Computed values

compound & symmetry & system & method & average volume per atom [Å3/atom] & observed \\
\hline
monoclinic Ba$_{2}$Cu$_{2}$O$_{3}$ & C2/m, monoclinic & - & rev-vdW-DF2 & 21.0 & - \\
hexagonal Ca$_{3}$SrTa$_{2}$O$_{9}$ & P6$_{3}$/m, hexagonal & - & r²SCAN & 14.8 & - \\
tetragonal Ta$_{3}$Fe & P4/mmm, tetragonal & - & SOGGA & 15.7 & - \\
tetragonal BaAu$_{2}$O$_{4}$ & I4$_{1}$/a, tetragonal & - & PET-OMat-S (machine-learned potential) & 16.0 & volume = 15.14 Å³/atom (diffraction) \\
rhombohedral ordered Ba$_{0.5}$Sr$_{0.5}$SeO$_{4}$ & R$\bar{3}$, rhombohedral & - & MS-PBEl & 16.9 & - \\
tetragonal NbRuNiAl & I$\bar{4}$m2, tetragonal & - & HSE06 & 13.9 & - \\
rhombohedral AgKH$_{2}$ & R3m, rhombohedral & - & vdW-DF3-opt2 & 14.2 & - \\
cadmoselite (cadmium(II) selenide) & - & -1.5% biaxial strain in the (0001) plane & PET-OMat-S (machine-learned potential) & 29.4 & unstrained CdSe (P63mc): volume = 28.05 Å³/atom (diffraction) \\
monoclinic molybdenum diphosphide (MoP$_{2}$) & C2/m, monoclinic & - & GGA-PBEsol & 14.3 & - \\
tetragonal ZrIr$_{5}$P & P4/mmm, tetragonal & - & r2SCAN+SOC & 15.0 & - \\
monoclinic GaSb$_{3}$SeTe$_{5}$ & Pm, monoclinic & - & LDA & 29.3 & - \\
orthorhombic Rb$_{4}$Li$_{2}$BiSb & Amm2, orthorhombic & - & r²SCAN & 40.6 & - \\